In4Al2Sb3As3 (P-4m2)
functional: DFT-r2SCAN
E_form: -0.32 eV atom⁻¹

NpPd₂Si₂ (I4/mmm), +3.6% biaxial strain parallel to (110)
functional: DFT-PBEsol
remark: not the ground state
DOS within ~0.2 eV of E_F: 1.677 states/eV per atom
spin polarisation in the vicinity of the Fermi level: 69.00 %
strain energy: 26.28 meV per atom
mean in-plane stress σ_∥ (positive = tensile): 7.801 GPa

Ti2MnRh2AuGa2 (P-4m2), on the lattice of Ti2MnRh2CuGa2
functional: DFT-r2SCAN
bulk elastic modulus: 250 GPa

RuO4 (C2/c), -3% biaxial strain in the (100) plane
functional: evGW0@r2SCAN
theoretical smallest valence-to-conduction band gap at the same k-point: 5.074 eV

ZnAl₂O₄ spinel (Fd3̄m), -1% strain applied along the [110] axis
functional: DD-r2SCANH
theoretical smallest valence-to-conduction band gap at the same k-point: 7.522 eV

HfMgTi2Sb2 (I4mm)
functional: DFT-PBEsol
remark: without LO-TO splitting
highest optical phonon frequency at Γ: 259 1/cm

Mn₅B₂ (C2/c), +3% strain along [010], no Poisson relaxation
functional: DFT-HSE06
remark: doubtful: the result may owe much to the strain of another method's geometry
magnetic moment per atom: 2.17 μB per atom

Mn₅Ir (Cmmm)
functional: DFT-r2SCAN
E_form: -0.25 eV atom⁻¹

AuSnSb (P2₁3)
functional: PET-MAD-S 1.6 (machine-learned potential)
bulk elastic modulus: 86 GPa

Pt4NiCd (P4/mmm)
functional: DFT-PBEsol
transverse acoustic velocity v_T in polycrystalline form: 2.101 km/s
Debye characteristic temperature from elastic data: 286.4 K

MnZrF₆ (R3̄)
functional: mBEEF
atomic volume: 17.4 A^3/atom

MnSn₂ (I4/mmm)
functional: DFT-PBEsol
remark: not the ground state
DOS within ~0.2 eV of E_F: 0.784 states/eV per atom
average Fermi velocity: 5.250 10⁵ m/s
spin polarisation in the vicinity of the Fermi level: -33.61 %
elastic stiffness c11: 87.31 GPa
elastic stiffness c12: 49.65 GPa
elastic stiffness c13: 49.46 GPa

C₁₀H₆O₆ (C2/c), at 0.5 gigapascals
functional: GW (G0W0 from HSE06)
theoretical smallest valence-to-conduction band gap at the same k-point: 5.016 eV

Zr₂Co₄MgZn (Amm2)
functional: PET-OMat-S (machine-learned potential)
atomic volume: 14.3 A^3/atom

V₇Mo₂ (C2/m), at 6 gigapascals
functional: DFT-r2SCAN
DOS within ~0.2 eV of E_F: 1.267 states/eV per atom

Lu₂ScNbO₇ (Cmcm)
functional: DFT-HSE06
theoretical energy band gap: 4.26 eV

CsKO8BrCl (R3m)
functional: GW (G0W0 from PBEsol)
energy at which optical absorption first reaches 10 per micrometre: 9.261 eV
reflectance (589 nm): 4.242 %
RI at 589 nm: 1.519
k (589 nm): 0.000
RI at 193 nm: 1.612
k (193 nm): 0.000

ScAl₃N₄ (P4̄3m)
functional: DFT-r2SCAN
atomic volume: 11.4 A^3/atom

In₇GaSe₅S₃ (P3m1)
functional: optB86b-vdW
average electron effective mass: 0.16 m_0

Sn₆GeSi₅ (P3m1)
functional: PET-MAD-S 1.6 (machine-learned potential)
atomic volume: 27.6 A^3/atom

C₆H₄S₄ (P1̄), at 3 gigapascals
functional: r2SCAN+D3(BJ)
atomic volume: 12.2 A^3/atom
expt.: C6H4S4 (P-1) at ambient pressure: volume = 14.46 Å³/atom (100 K, diffraction)

La2Y2O4I3Br (I4mm)
functional: r2SCAN+D3(BJ)
average electron effective mass: 0.84 m_0

SnSi₃C₂Ge₂ (Cm), at 1.5 gigapascals
functional: DFT-r2SCAN
largest Ge–ligand distance in the first coordination shell: 2.769 Å
relative volume change: -1.479 %

BaAgPSe₄ (I4̄)
functional: DFT-HSE06
theoretical energy band gap: 2.68 eV

Ag₄Ga₅Al (P4/mmm)
functional: MS-B86bl
remark: doubtful: it includes the strain energy of another functional's geometry
E_form: -0.01 eV atom⁻¹

ZnMoO4 (C2/c)
functional: rVV10
E_form: -1.94 eV atom⁻¹
expt.: ZnMoO4 (P-1): formation enthalpy = -1139.7 kJ/mol

Ti2Co3Al (Cmmm)
functional: DFT-PBEsol
E_form: -0.52 eV atom⁻¹

Sc₂AuGa₃ (P3m1)
functional: RPA@r2SCAN
remark: doubtful: it includes the strain energy of another functional's geometry
E_form: -0.67 eV atom⁻¹

quaternary Heusler CrFeCoGe
functional: DFT-PBEsol
magnetic moment per atom: 0.75 μB per atom
expt.: saturation moment per atom = 0.7625 μB (polycrystal, 1.8 K, VSM)

In₃Al₂GaN₅P (Cm)
functional: PET-OMat-S (machine-learned potential)
bulk elastic modulus: 118 GPa

ZnMoH₆ (R3̄m)
functional: DFT-HSE06
theoretical energy band gap: 1.16 eV

α-CV₂
functional: DFT (LDA)
DOS within ~0.4 eV of E_F: 0.692 states/eV per atom